DFT results

formula  symmetry  system  functional  volume [Å³/atom]  measured
YAl₂GaN₄  I4/mmm, #139  -  MACE-MPA-0 (machine-learned potential)  10.9  -
LiNiO6Cl  P312  -  PBE  10.0  -
rutile SnO2  P42/mnm  +0.75% uniaxial strain along [100]  PW91  12.6  unstrained SnO2 (P42/mnm): volume 11.92 Å³/atom (diffraction)
face-centered cubic rhodium  -  -  GFN1-xTB (tight binding)  14.2  volume 13.75 Å³/atom (diffraction)